Calculations on ordered AlP0.5As0.5 (R3m, No. 160) (at 0.5 GPa) with DFT (PBE) yield a volume per atom of 22.0 Å3/atom.

Calculations on K2Te (Fm-3m, No. 225) (-0.5% biaxial strain in the (110) plane) with MACE-MPA-0 (machine-learned potential) yield a volume per atom of 46.1 Å3/atom. In experiments on unstrained K2Te (Fm-3m), the volume is 45.15 Å³/atom (diffraction).